AlBO3 (aluminum orthoborate) (R-3c, no. 167), lattice parameters set to GaBO3 values; PBE; lowest optical phonon frequency at Γ (imaginary shown as negative) 257.1 cm^-1; ⟨ε_∞⟩ 3.258; static refractive index n(0) averaged over directions 1.805; signed birefringence (n_ε − n_ω) -0.095
strontium calcium titanium oxide (SrCaTi2O6) (I-42m, no. 121); PBEsol; lowest optical phonon frequency at Γ (imaginary shown as negative) -87.75 cm^-1
MoWS3Se (P3m1, no. 156); PBE+D3(BJ); lowest optical phonon frequency at Γ (imaginary shown as negative) 31.58 cm^-1; ⟨ε_∞⟩ 12.62; static refractive index n(0) averaged over directions 3.553
strontium palladium oxide (Sr2PdO3) (Immm, no. 71), uniaxial strain ε = -1% along [001]; r2SCAN; lowest optical phonon frequency at Γ (imaginary shown as negative) -71.04 cm^-1
Ir-Co-Ni compound IrCo2Ni (R-3m, no. 166); PET-OMat-S (machine-learned potential) (remark: not the ground state); lowest optical phonon frequency at Γ (imaginary shown as negative) 87.00 cm^-1
ZnHgSeTe (R3m, no. 160), lattice parameters set to CdZnSeTe values; PBE; lowest optical phonon frequency at Γ (imaginary shown as negative) 21.63 cm^-1
ordered Pt2Ge0.25Si0.75 (P2/m, no. 10); PET-OMAD-S (machine-learned potential); lowest optical phonon frequency at Γ (imaginary shown as negative) 47.70 cm^-1
CsCl-type AuMg, (111) biaxial strain, ε = -3%; PBE; lowest optical phonon frequency at Γ (imaginary shown as negative) 175.1 cm^-1
ordered Al0.25Ga0.75N (P3m1, no. 156), uniaxial strain ε = -0.75% along [11-20]; PET-OMAD-S (machine-learned potential); lowest optical phonon frequency at Γ (imaginary shown as negative) 101.4 cm^-1
ScLuO3 (P3m1), +1.6% biaxial strain in the (0001) plane; PBEsol; lowest optical phonon frequency at Γ (imaginary shown as negative) 150.2 cm^-1; ⟨ε_∞⟩ 4.788; static refractive index n(0) averaged over directions 2.188; signed birefringence (n_ε − n_ω) -0.051
HgCd3S3Te (Cm); Stillinger-Weber (force field); lowest optical phonon frequency at Γ (imaginary shown as negative) 59.84 cm^-1
WCrO4 (P-421m); PET-OMat-S (machine-learned potential) (remark: doubtful: it relaxed to a cell whose proportions differ from the given one's by over 8%); lowest optical phonon frequency at Γ (imaginary shown as negative) 136.0 cm^-1
beta-silicon nitride (P63/m, no. 176), (0001) biaxial strain, ε_∥ = +2.4%, ε_⊥ = 0; PBEsol; lowest optical phonon frequency at Γ (imaginary shown as negative) 186.4 cm^-1; ⟨ε_∞⟩ 4.398; vs expt.: unstrained Si3N4 (P63/m): electronic permittivity = 4
Ru-Pd-Pt-Ni compound RuPdPtNi (Pmmm, no. 47); SevenNet-0 (machine-learned potential); lowest optical phonon frequency at Γ (imaginary shown as negative) -32.70 cm^-1
CdIn2 (Fm-3m); PBE; lowest optical phonon frequency at Γ (imaginary shown as negative) 79.32 cm^-1
B2 OsHf, (111) biaxial strain, ε = +2%; PBE; lowest optical phonon frequency at Γ (imaginary shown as negative) 134.9 cm^-1